At the DFT-LDA level, a sheet of HfSeTe (P-3m1) (4 layers) shows a density of states within about 0.2 eV of the Fermi energy of 0.233 states/eV per atom.

At the DFT (PBEsol) level, the (10$\bar{1}$0) face of LiAuSn$_2$ (P$\bar{3}$m1) (3.8 Å film) shows a density of states within about 0.2 eV of the Fermi energy of 0.469 states/eV per atom.

According to DFT (PBEsol), the (001) surface of Ag (Fm-3m) (8.3 Å film) has a density of states within about 0.2 eV of the Fermi energy of 0.279 states/eV per atom.

At the DFT (PBEsol) level, the (11-20) surface of Ru2Ni (P-3m1) (5.3 Å film) shows a density of states within about 0.2 eV of the Fermi energy of 1.435 states/eV per atom.

At the r2SCAN meta-GGA level, the (11$\bar{2}$0) face of ordered Ta$_{0.25}$Nb$_{0.75}$C (R$\bar{3}$m) (7.9 Å film) shows a density of states within about 0.2 eV of the Fermi energy of 0.475 states/eV per atom.

According to revPBE, the (11$\bar{2}$0) face of layered LiMoO$_2$ (R$\bar{3}$m) (4.1 Å film) has a density of states within about 0.2 eV of the Fermi energy of 0.498 states/eV per atom.

At the DFT (PBE) level, the (100) surface of tetragonal WSi2 (I4/mmm) (4.8 Å film) shows a density of states within about 0.2 eV of the Fermi energy of 0.858 states/eV per atom.

According to r2SCAN meta-GGA, the (010) surface of TiSi (Cmmm) (10.5 Å film) has a density of states within about 0.2 eV of the Fermi energy of 0.690 states/eV per atom.

According to vdW-DF2, the (100) face of rutile vanadium dioxide (9.1 Å film) has a density of states within about 0.2 eV of the Fermi energy of 0.363 states/eV per atom, a spin polarization near the Fermi level of 98.99 % and a max. atomic spin moment m$_s$ of 1.351 μ_B.

At the PW91 level, HfTiN (Pmn2$_1$) shows a density of states within about 0.2 eV of the Fermi energy of 0.474 states/eV per atom.

At the r2SCAN meta-GGA level, the (11$\bar{2}$0) face of NaCuAs (P6$_3$/mmc) (4.1 Å film) shows a density of states within about 0.2 eV of the Fermi energy of 0.860 states/eV per atom.

At the DFT-LDA level, B2 TmZn shows a density of states within about 0.2 eV of the Fermi energy of 4.837 states/eV per atom, an average Fermi velocity of 0.698 10⁵ m/s, a spin polarization near the Fermi level of -88.99 % and a max. atomic spin moment m$_s$ of 1.224 μ_B.

At the r²SCAN+SOC level, the (110) surface of TaWMo2 (Fm-3m) (6.7 Å film) shows a density of states within about 0.2 eV of the Fermi energy of 0.941 states/eV per atom.

At the rev-vdW-DF2 level, manganese phosphorus triselenide (R$\bar{3}$) (remark: not the ground state) shows a density of states within about 0.2 eV of the Fermi energy of 0.420 states/eV per atom, a spin polarization near the Fermi level of 52.23 % and a max. atomic spin moment m$_s$ of 4.015 μ_B. In experiments on it, the ordered moment is 4.666 μB (layered rhombohedral, powder, for Mn, 15 K, neutron magnetic PDF).

According to DFT (PBEsol), the (100) face of Lu$_2$Pd$_2$Pb (P4/mbm) (3.8 Å film) has a density of states within about 0.2 eV of the Fermi energy of 0.643 states/eV per atom.

According to DFT (PBEsol), ordered BiTe$_{0.5}$Se$_{0.5}$ (R$\bar{3}$m) has a density of states within about 0.2 eV of the Fermi energy of 0.523 states/eV per atom.

At the DFT-LDA level, the (100) face of Ag$_3$Sn (Pmmn) (9.5 Å film) shows a density of states within about 0.2 eV of the Fermi energy of 0.239 states/eV per atom.

At the DFT (PBE) level, the (100) surface of TaNbN2 (Imm2) (4.4 Å film) shows a density of states within about 0.2 eV of the Fermi energy of 0.915 states/eV per atom.

At the DFT-LDA level, the (100) face of RuNiGe$_2$ (P2$_1$) (14.3 Å film) shows a density of states within about 0.2 eV of the Fermi energy of 0.474 states/eV per atom.

According to DFT-LDA, the (001) face of B27-titanium monoboride (9.0 Å film) has a density of states within about 0.2 eV of the Fermi energy of 0.740 states/eV per atom.

According to DFT (PBE), a film, in (100) orientation, of Pt$_3$Au$_2$Cu (about 9 Å thick (on the ordered crystal's own axes), with Ag for the outermost Au) (remark: doubtful) has a density of states within about 0.2 eV of the Fermi energy of 0.635 states/eV per atom.

According to DFT (PBE), the (010) face of FeNiB$_2$ (Amm2) (5.8 Å film) has a density of states within about 0.2 eV of the Fermi energy of 0.637 states/eV per atom, a spin polarization near the Fermi level of -20.77 % and a max. atomic spin moment m$_s$ of 2.006 μ_B.

According to PBE+rVV10L, a (100) film of SnSi (about 11 Å thick) has a density of states within about 0.2 eV of the Fermi energy of 0.431 states/eV per atom.

According to DFT (PBEsol), the (010) surface of W3Mo2 (Fmmm) (4.5 Å film) has a density of states within about 0.2 eV of the Fermi energy of 0.909 states/eV per atom.